Calculated properties

Crystal  Space group  System  Theory  Result  experimental value
YScAlN3  P3m1  +2.4% uniaxial strain along [1-100]  r²SCAN  calculated band gap 0.76 eV  -
ordered NaCaAs0.5P0.5  P-4m2, no. 115  -  PET-OMat-S (machine-learned potential)  GH 22.84 GPa; isotropic Young's modulus in the Voigt–Reuss–Hill (VRH) scheme 56.06 GPa; C11 63.60 GPa; C12 22.78 GPa; C13 16.11 GPa; C33 71.22 GPa  -
CrRh4CuGa2  P4/mmm, no. 123  -  r²SCAN  D(E) averaged from about 0.4 eV below to about 0.4 eV above EF 0.503 states/eV per atom; highest spin magnetic moment among all atomic sites 2.711 Bohr magnetons  -
Ga4C3  R-3m, no. 166  -1.6% biaxial strain in the (0001) plane  GGA-PBEsol  V/N 11.9 A^3/atom  -
Ba3Sr2N2S2  Cm, no. 8  -  GGA-PBEsol  GH 16.42 GPa; isotropic Young's modulus in the Voigt–Reuss–Hill (VRH) scheme 43.63 GPa; maximum zone-centre vibrational frequency of the computational cell 347.4 1/cm; mixing enthalpy with respect to C2/m Sr5N2S2 and C2/m Ba5N2S2 13.16 meV/atom; νH 0.329; longitudinal acoustic velocity (polycrystalline average) 3.740 km/s  -
CsCdCl3  P63/mmc, no. 194  -  WC  calculated band gap 3.63 eV  CsCdCl3 (hexagonal perovskite, P63/mmc): optical gap = 5.13 eV (nanostructure, diffuse reflectance UV-vis)
ordered Cd0.75Zn0.25Se0.75Te0.25  P3m1, no. 156  -  r²SCAN  V/N 28.8 A^3/atom  -
HfZnCuAl  F-43m, no. 216  -  GGA-PBEsol  V/N 15.1 A^3/atom  -
SrRhGe3  I4mm  at 10 GPa  vdW-DF2  calculated band gap 0.00 eV  -
YAlO3  Pnma  +2.4% uniaxial strain along [100]  r2SCAN+D3(BJ)  lowest zone-centre optic mode frequency (negative when imaginary) 133.9 1/cm; ⟨ε∞⟩ 3.830; direction-averaged n(0) 1.957  unstrained YAlO3 (orthorhombic distorted perovskite (Pbnm), Pnma): electronic permittivity = 3.7 (single crystal, along c, 300 K, spectroscopic ellipsometry); unstrained YAlO3 (orthorhombic, Pnma): refractive index = 1.938 (single crystal, at 589 nm, birefringent)
TiIrSi  P-62m  -  SCAN+rVV10  V/N 14.1 A^3/atom  -
MnPtNi4  Cmmm, no. 65  +0.75% uniaxial strain along [100]  HSE12s  calculated band gap 0.00 eV  -
Li2SrI4  C2/m, no. 12  on the lattice of Li2CaI4  G0W0+BSE  binding energy Eb of the lowest-energy direct exciton 0.935 eV; optical gap (lowest bright exciton) 5.545 eV; RI at 589 nm (incl. excitons) 1.886  -
LiNi2Au9  P-3m1, no. 164  on the lattice of LiPd2Au9  GGA-PBEsol  lowest zone-centre optic mode frequency (negative when imaginary) 37.73 1/cm  -
SrLaAsS  R3m, no. 160  -  DFT-LDA  me* 0.33 mₑ  -
La2PdGa  P4/mmm  -  r²SCAN  unit cell dimension a 3.672 Å; unit-cell parameter c 7.652 Å; density 7.305 g/cm³; average nearest-neighbor distance ⟨dNN⟩ 3.204 Å  -